- SbAsSSeI2 in Pm, superlattice with 1/1 periodicity: LDA electron effective mass 0.27 m_e
- Al2GaTiAs4 in P-4m2: PBE density 4.079 g/cc, average nearest-neighbor distance ⟨d_NN⟩ 2.492 Å, lattice parameter a 4.050 Å, c 11.70 Å, mean interatomic distance between arsenic and its 4 nearest neighbouring atoms 2.498 Å
- Bi2Te2Se, sheet: PBE+D3(BJ) lattice parameter a 4.263 Å, average nearest-neighbor distance ⟨d_NN⟩ 3.047 Å, separation of the outermost nuclei along the surface normal 7.271 Å
- MnFeB2 in Pmc2_1: PBEsol N(E) within ~0.4 eV of E_F 0.596 states/eV per atom, spin polarization near E_F -39.67 %, maximum atom-resolved spin moment 1.685 μB
- VHfCN in P4/mmm: PET-OMat-S (machine-learned potential) VRH shear modulus G 176.5 GPa, Hill Young's modulus E_H 429.8 GPa, elastic stiffness c11 441.4 GPa, elastic stiffness c12 164.7 GPa, elastic stiffness c13 104.7 GPa, elastic stiffness c33 667.8 GPa
- W2Mo2S4Se3Te in Pm, superlattice with 2/2 periodicity: r²SCAN+D3(BJ) average volume per atom 19.8 Å³ per atom
- 2H-ZnSe: r2SCAN directionally averaged hole effective mass (harmonic mean) 0.335 m_e [measured: ZnSe (zincblende, F-43m): hole mass 0.6 m_e (300 K)]
- ordered PbS0.5Se0.5 in Pmn2_1: MS2 (remark: doubtful: it includes the strain energy of another functional's geometry) formation energy from the elements -0.51 eV atom⁻¹
- CuAu-type InCuS2: PBE+D3(BJ) (remark: doubtful: it includes the strain energy of another functional's geometry) formation energy from the elements -0.54 eV atom⁻¹ [measured: InCuS2 (I-42d): formation enthalpy -0.5744 eV/atom]
- WMoS3Se in P3m1, superlattice with 2/2 periodicity: PBE+D3(BJ) directionally averaged hole effective mass (harmonic mean) 0.772 m_e
- SiGe in I-4m2, 3 + 3 superlattice: PBEsol calculated band-gap energy 0.37 eV [measured: Si0.5Ge0.5 (alloy, amorphous): optical gap 1.45 eV (film, hydrogenated a-Si,Ge:H, about 50 at.% Ge, glow discharge, Tauc plot)]
- CoNiAgCuSn4 in Pm, 2 + 2 superlattice: r²SCAN+rVV10 (remark: doubtful: the k-mesh, or the interpolation on it, may be too coarse) N(E) within ~0.4 eV of E_F 0.471 states/eV per atom
- NiClBr, isolated sheet: HSE06 (remark: doubtful) electron affinity 3.77 eV
- SnTiBiLiO6 in R3, superlattice with 2/2 periodicity: r2SCAN density 6.647 g/cc, average nearest-neighbor distance ⟨d_NN⟩ 2.019 Å, lattice parameter a 5.471 Å, c 27.67 Å, mean interatomic distance between titanium and its 3 nearest neighbouring atoms 1.894 Å, mean interatomic distance between tin and its 3 nearest neighbouring atoms 2.017 Å
- NiMnCd2S4 in P3m1, superlattice with 2/2 periodicity: AM05 magnetic moment 0.78 μB/atom
- wurtzite InP in P63mc: PBEsol electron effective mass 0.03 m_e [measured: InP (P63mc): electron mass 0.093 m_e (nanostructure, in the basal plane, magneto-photoluminescence up to 29 T)]
- Al2YLaO6 in R-3, superlattice with 2/2 periodicity: BLYP (remark: doubtful) directionally averaged hole effective mass (harmonic mean) 1.764 m_e
- Pd3CoSeSTe2 in P3m1, 1 + 1 superlattice: PET-OMat-S (machine-learned potential) average volume per atom 18.9 Å³ per atom
- fcc Ag: PW91 average volume per atom 17.8 Å³ per atom [measured: volume 16.87 Å³/atom (diffraction)]
- WS2, isolated sheet, parallel-stacked bilayer, S on top of S: revPBE E_vac − E_VBM 5.41 eV
- BiSnSbTe4, isolated sheet, bilayer, 180° twist, Te above subsurface Te: HSEsol (remark: doubtful) E_vac − E_VBM 5.15 eV
- TlLuPI, isolated sheet, 2L, θ = 180°, Tl atop I: rev-vdW-DF2 adhesion energy between the two layers 0.147 J m-2
- Ga2InAlN2As2 in Pm, superlattice with 1/1 periodicity: r2SCAN N(E) within ~0.4 eV of E_F 0.096 states/eV per atom
- CdCl2, isolated sheet, double layer, interlayer rotation 180°, Cl–Cl eclipsed across the interface: HSE06 E_vac − E_VBM 8.89 eV